Calculated properties

When V_Ti^{0} in titanium orthosilicate (Pnc2, no. 30) (cell size N_atoms = 24) is calculated with WC, the total spin moment per cell is 4 μB and the highest spin moment of any atom is 0.662 μB. We ran PBEsol on a (0001) thin film of Ga13C2 (approximately 12 Å thick, with Sn on the outermost Ga sites) and found that its mean distance to the closest neighbouring atom is 2.203 Å, its out-of-plane distance between the outermost atoms is 11.69 Å and its first-neighbor distance from a substitutional site to the film's host atoms is 2.217 Å. We ran r²SCAN on W3O8 (Cmmm, no. 65) and found that its density of states N(E) averaged over approximately E_F ± 0.4 eV is 0.321 states/eV per atom. When zincblende gallium nitride (F-43m, no. 216) is calculated with PET-OMAD-S (machine-learned potential), the arithmetic mean of the Voigt and Reuss shear moduli is 99.98 GPa, the isotropic Young's modulus in the Voigt–Reuss–Hill (VRH) scheme is 252.9 GPa, the elastic tensor component C11 is 260.4 GPa, the elastic tensor component C12 is 138.8 GPa and the elastic tensor component C44 is 139.5 GPa. Measurements on GaN (F-43m) find a C11 of 285 GPa (4.7 K, picosecond acoustics). Measurements on GaN (F-43m) find a Young's modulus of 293 GPa (film, Berkovich nanoindentation), a C12 of 149 GPa (film, 515 nm, 295 K, surface Brillouin scattering) and a C44 of 157.7 GPa (film, 515 nm, 295 K, surface Brillouin scattering). Measurements on GaN (P63mc) find a shear modulus of 123 GPa (isotropic average of measured elastic constants). We ran PBEsol on V_Si^{0} (site 5 of 5) in ordered Ge0.5Si2.5N4 (Pm, no. 6) (cell size N_atoms = 28) and found that its total spin moment per cell is 1.996 μB and its highest spin moment of any atom is 0.643 μB. We ran PBE on a neutral Al vacancy in Al2Pd3 (I4/mmm) (25-atom cell, Al-rich) and found that its ΔE_f is 2.22 eV. When Ge_Hf^{0} (site 1 of 2) in GeHf3O8 (P-4m2, no. 115) (24-site supercell, all Δμ = 0 relative to the elemental phases) is calculated with MACE-MPA-0 (machine-learned potential), the ΔE_f is 5.29 eV. When Ga3BP4 (P-43m) is calculated with PBEsol, the average volume per atom is 17.7 Å³ per atom. When ordered AgGaS1.5Se0.5 (P1, no. 1) is calculated with PBE, the unit cell dimension a is 5.794 Å, the cell length b is 5.887 Å, the c-axis lattice parameter is 6.754 Å, the density is 4.798 g cm⁻³, the mean distance to the closest neighbouring atom is 2.394 Å and the mean Se–neighbor distance (4 nearest neighbors) is 2.558 Å. When TaTiSi4 (Amm2, no. 38) is calculated with r²SCAN, the unit cell dimension a is 3.578 Å, the cell length b is 3.535 Å, the c-axis lattice parameter is 13.71 Å, the density is 6.536 g cm⁻³, the mean distance to the closest neighbouring atom is 2.503 Å and the shortest interatomic contact is 2.395 Å. We ran HSE06@PBE on magnesium sulfide (P63mc, no. 186) and found that its calculated direct band gap is 4.642 eV. When rhombohedral graphite (carbon) (R-3m, no. 166) (with -0.75% equibiaxial strain applied parallel to (0001)) is calculated with rev-vdW-DF2, the unit cell dimension a is 2.447 Å and the c-axis lattice parameter is 9.959 Å. As measured, unstrained C (graphite, rhombohedral (β), R-3m) has a = 2.46, c = 10.1 Å (hexagonal axes). When C_i^{0} in Si3CGe2 (P3m1, no. 156) (cell size N_atoms = 24) is calculated with LDA, the largest displacement of a host atom is 0.742 Å. We ran PBEsol on PdSe2 (Pa-3) and found that its average volume per atom is 19.4 Å³ per atom. As measured, PdSe2 (Pbca) has a volume of 21.20 Å³/atom (diffraction). When Ti2N (R-3m) is calculated with PET-MAD-S 1.6 (machine-learned potential), the E_f is -1.43 eV atom⁻¹. As measured, Ti2N (P42/mnm) has a formation enthalpy of -397.4 kJ/mol (handbook value quoted as experimental). We ran PBE on Ti3Te4 (C2/m, no. 12) and found that its unit cell dimension a is 14.40 Å, its cell length b is 3.811 Å, its c-axis lattice parameter is 7.079 Å, its density is 6.404 g cm⁻³, its mean distance to the closest neighbouring atom is 2.759 Å and its angle between the a and c axes of the conventional cell is 119.2 °.